formula, symmetry, case, theory, remark, cell volume per atom [Å^3/atom], experiment
BaZnPb2, "I4/mmm, No. 139", +1% uniaxial strain along [110], r2SCAN, -, 30.2, -
V2WMo2, R-3m, -, r²SCAN+rVV10, -, 14.5, -
Cs2Ca2PAs, "P4mm, No. 99", -, PBEsol, -, 34.7, -
MnCo2Al3, I4/mmm, -, LDA, -, 11.3, -
AuPbBi, P3m1, +2% biaxial strain in the (0001) plane, MS0, -, 28.7, -
CdSnZn2Te4, "I-4, No. 82", -0.75% biaxial strain in the (001) plane, PBEsol, -, 33.1, -
MgGaAlSe2STe, "P1, No. 1", -, PET-MAD-S 1.6 (machine-learned potential), -, 26.4, -
RbKSrCr2O8, "R3m, No. 160", -, r2SCAN, -, 15.5, -
Mg2Sc6O, Fm-3m, -4.5% biaxial strain in the (110) plane, SCAN+rVV10, -, 19.4, -
CsTlTaCl6, "P3m1, No. 156", -1.5% biaxial strain in the (0001) plane, r²SCAN-L, -, 27.8, -
In5BP5Sb, "Pmm2, No. 25", -, r2SCAN, -, 24.4, -
Ba4AsI5, "Immm, No. 71", -, PBEsol, -, 44.7, -
Ti3IrNi3Si5, "R3m, No. 160", -, PBEsol, -, 14.5, -
ScIn2SiTe2, "C2/c, No. 15", at 1 GPa, CHGNet 0.3.0 (machine-learned potential), -, 25.9, -
Ni4CuIn, F-43m, -, LDA, -, 11.8, -
S, I4/mmm, -, LDA, -, 20.0, S (Fddd): volume = 25.52 Å³/atom (diffraction)
stannite Cu2HgSiTe4, I-42m, -, HSE06, -, 28.2, -
iron diindium tetrasulfide, "I-4, No. 82", -0.5% biaxial strain in the (110) plane, PET-OMat-S (machine-learned potential), -, 24.6, -
MnAu3Cu, "C2/c, No. 15", -, r2SCAN, -, 15.9, -
In7P4As3, R3m, R3m order with 14% unlike pairs, PBEsol, -, 26.6, -
CrTi2HfN4, "Cmmm, No. 65", +0.5% uniaxial strain along [010], PET-OMat-S (machine-learned potential), -, 9.9, -
C10H4Cl4N2O2, "C2/c, No. 15", at 6 GPa, r²SCAN+D3(BJ), -, 10.6, "C10H4Cl4N2O2 (C2/c) at ambient pressure: volume = 13.57 Å³/atom (173 K, diffraction)"
Cu2CdGeS3Se, Cm, -, HSEsol, -, 20.1, -
AuNi2InSn4, "P-3m1, No. 164", +1% biaxial strain in the (11-20) plane, HSE12, -, 20.7, -
La2CoAg, "P2_1/m, No. 11", +0.75% uniaxial strain along [010], r2SCAN, -, 25.4, -
HfTiRh6In4, "Amm2, No. 38", -, PET-MAD-S 1.6 (machine-learned potential), doubtful: it relaxed to a cell whose proportions differ from the given one's by over 8%, 16.4, -
KCd2InS4, "I-42m, No. 121", -, r2SCAN, doubtful: it relaxed to a cell whose proportions differ from the given one's by over 8%, 26.7, -
Pt2NiCu3, "C2/m, No. 12", -, PET-OMat-S (machine-learned potential), -, 13.0, -
delafossite CuAlO2, R-3m, +1% uniaxial strain along [0001], r2SCAN, -, 10.0, unstrained CuAlO2 (R-3m): volume = 10.04 Å³/atom (diffraction)
Zr2FeIr2CoAl2, "P-4m2, No. 115", +1% uniaxial strain along [001], PET-OMat-S (machine-learned potential), -, 15.1, -
β-WB, Cmcm, +0.8% uniaxial strain along [010], BEEF-vdW, -, 10.5, unstrained WB (I41/amd): volume = 10.27 Å³/atom (diffraction)
GaAl3N2P2, "P3m1, No. 156", -, PBEsol, -, 15.3, -